1. La3Ir4P4 (space group Immm), Au substituting for Ir (4-fold site), 1 in 12: DFT (r2SCAN) ΔE_sub 1.6 eV
2. VTa2NbC4 (space group I-4m2), neutral vacancy on the carbon sublattice (next to 1 Nb, 3 Ta and 2 V), 32-atom cell, chemical potentials of the pure elements: DFT (r2SCAN) E_form 0.3 eV
3. VIr8Ni2 (space group C2/m), (100) surface, 19.5 Å film: DFT (r2SCAN) average DOS within approximately ±0.2 eV of the Fermi level 0.980 states/eV per atom
4. HfTaNb2C4 (space group R3m), (11-20) surface, t_film = 4.8 Å: hybrid DFT (HSE06) average DOS within approximately ±0.2 eV of the Fermi level 0.309 states/eV per atom
5. anti-NiAs-type niobium mononitride: PET-MAD-S 1.6 (machine-learned potential) average volume per atom 11 Å^3/atom [experimental value: volume = 10.55 Å³/atom (diffraction)]
6. BaZrO3 (space group R-3c), (10-10) surface, 6.8 Å film: hybrid DFT (HSE06) surface energy σ 1.2 J/m^2
7. FeSi-type RuSi (space group P213), Co substituting for Si, 1 in 16: DFT (r2SCAN) (remark: doubtful: the moment doesn't fit the electron count, so bands are partly filled on this k-mesh) total spin moment m_s of the cell 4.472 μB, largest single-site spin moment (m_max) 2.299 μB
8. Ti5In2Sn (space group I4/mmm), (100) surface, 8.3 Å film: DFT (LDA) calculated band gap 0.0 eV
9. Fe2HfSi2 (space group Pbcm), (010) surface, 10.4 Å film: DFT (PBEsol) (remark: doubtful) average DOS within approximately ±0.2 eV of the Fermi level 0.613 states/eV per atom, spin polarisation near the Fermi level -7.95 %, largest single-site spin moment (m_max) 1.304 μB
10. orthorhombic ruthenium diboride, (100) surface, t_film = 10.0 Å: hybrid DFT (HSE06) calculated band gap 0.0 eV [experimental value: bulk RuB2 (orthorhombic layered, puckered boron honeycomb, Pmmn): band gap = 0 eV (metallic, no gap)]
11. Ti2WCr3 (space group P4/mmm): SCAN calculated band gap 0.0 eV
12. Sc2Ge2Te5 (space group R3m), antimony-on-tellurium substitution (site 4 of 5), sublattice concentration 1/20: DFT (LDA) average DOS within approximately ±0.4 eV of the Fermi level 0.224 states/eV per atom
13. EuCo2Si2 (space group I4/mmm): DFT (r2SCAN) bulk elastic modulus 113 GPa
14. PuPd2Si2 (space group I4/mmm): TASK (remark: not the ground state) calculated band gap 0.0 eV
15. V2Se3 (space group Cm), titanium-on-vanadium substitution (site 2 of 3), sublattice concentration 1/12: DFT (r2SCAN) total spin moment m_s of the cell 23 μB, largest single-site spin moment (m_max) 2.351 μB
16. Pt5PdCu6 (space group P2/m): DFT (PBEsol) bulk elastic modulus 220 GPa